Computed values

LDA (VWN) predicts that NbTiC₂ (space group Pmm2, No. 25) (on the lattice of WNbC2) has a density of states within about 0.2 eV of the Fermi level of 0.846 states/eV per atom and a mean Fermi velocity of 2.680 10⁵ m/s. PBEsol predicts that Ga₂Zr₃Nb (space group Fmm2, No. 42) has a volume of 18.8 Å³/atom. WC predicts that Ga₅RuLa (space group P4/mmm, No. 123) has a volume of 19.1 Å³/atom. HSE06 gives BiLi₂NaBr₆ (space group R3̄, No. 148) a volume of 29.9 Å³/atom. r²SCAN predicts that SrMgZn2 (space group R-3m) has a volume of 25.4 Å³/atom. Experimentally, V2MnO4 (Fd-3m) has a volume of 11.04 Å³/atom (diffraction). r²SCAN predicts that V₂MnO₄ (space group Fd3̄m, No. 227) (remark: not the ground state) has a volume of 10.9 Å³/atom. HSE06+D3(BJ) gives Rh₃P₃I₅Cl (space group P31m, No. 157) an energy of mixing from RhPCl2 and RhPI2 in the P3m1 structure of 17.08 meV/atom. HSE06 predicts that VZnAgO₄ (space group I4̄, No. 82) (+1.6% biaxial strain in the (100) plane) (remark: without LO-TO splitting) has a highest zone-center phonon frequency of 887 cm-1. r²SCAN predicts that Ag₂InAu (space group P4/mmm, No. 123) has a lowest optical phonon at the zone centre (negative if imaginary) of 60.60 cm⁻¹. PBEsol predicts that Al6NP5 (space group Pmm2) has a transverse speed of sound in a polycrystal of 4.475 km/s and an elastic Debye temperature of 561.8 K. PBEsol predicts that SnAg₂CdS₄ (space group I4̄, No. 82) (remark: doubtful: the gap is so narrow that the bands may be inverted) has a hole mass (harmonic mean over directions) of 0.162 m_e. r²SCAN gives Ta4Rh3 (space group P6/mmm) a phonon-limited resistivity at 300 K of 38.3 μΩ cm. HSE06 gives InCuSc (space group F4̄3m, No. 216) a lowest optical phonon at the zone centre (negative if imaginary) of 156.0 cm⁻¹. PET-OMat-S (machine-learned potential) gives SnCu₂Sb₂ (space group R3̄m, No. 166) an elastic constant C11 of 82.52 GPa, an elastic constant C12 of 40.40 GPa, an elastic constant C13 of 61.68 GPa, an elastic constant C33 of 76.60 GPa and an elastic constant C44 of 20.11 GPa. PBE0 predicts that 2H-YCuO2 (space group P63/mmc) (+0.8% biaxial strain in the (10-10) plane) has a calculated smallest direct gap of 4.869 eV. LDA predicts that RuMnCo₂Sc₂Ge₄ (space group C222, No. 21) (remark: not the ground state) has a density of states within about 0.2 eV of the Fermi level of 0.760 states/eV per atom, a spin polarisation near the Fermi level of -24.82 % and a largest spin moment on one atom of 0.709 μB.